Simulation summary

PBE predicts that KCuZrS3 in Cmcm has a V/N of 22 A^3/atom.
r²SCAN+rVV10 gives orthorhombic Ba₃I₅Cl in No. 38 a V/N of 40 A^3/atom.
r2SCAN gives ZrRh in Pnma a V/N of 18 A^3/atom. As measured, it has a volume of 19.66 Å³/atom (diffraction).
r2SCAN predicts that rhombohedral K₆(B₃O₆)(N₃)₃ in No. 155 has a V/N of 18 A^3/atom.